Within AMSET in r2SCAN with spin-orbit coupling, trigonal InAlTeO6 [P312] (temperature: 300, carriers: electrons, doping: 19) is found to have an n-type carrier mobility at 300 K computed with AMSET of 139 cm2/V·s, a thermoelectric power from AMSET for 10¹⁹ electrons/cm³ at 300 K of -129 μV K⁻¹ and a maximum n-type power factor at 300 K (AMSET) of 3.3 μW/(cm K²).

Within r2SCAN, MnO(OH) [Cm] is found to have a volume of 9 A^3/atom. Experiment gives MnO(OH) (Pnma) a volume of 8.72 Å³/atom (diffraction).

Within Boltzmann equation in r2SCAN, ThCu2P2 [P-3m1] (temperature: 300) is found to have a lattice thermal conductivity (κxx + κyy + κzz)/3 at 300 K (r2SCAN, BTE) of 8.95 W m-1 K-1, a lattice thermal conductivity along the least conductive direction at 300 K (r2SCAN) of 5.37 W m-1 K-1, a lattice thermal conductivity anisotropy κ_max/κ_min at 300 K (r2SCAN) of 2.0, a mean relative phonon linewidth at 300 K (r2SCAN) of 0.9 % and a wave-like tunneling fraction of the lattice thermal conductivity at 300 K from the Boltzmann transport equation with r2SCAN of 1 %.

tetragonal RbBr2F [P4/mmm] was studied in G0W0@r2SCAN (with r2SCAN's spin-orbit coupling added), where its computed direct bandgap Eg,dir (G0W0 with SOC) equals 4.29 eV and its computed energy of the minimum direct gap above Eg in G₀W₀ with SO coupling equals 0.00 eV.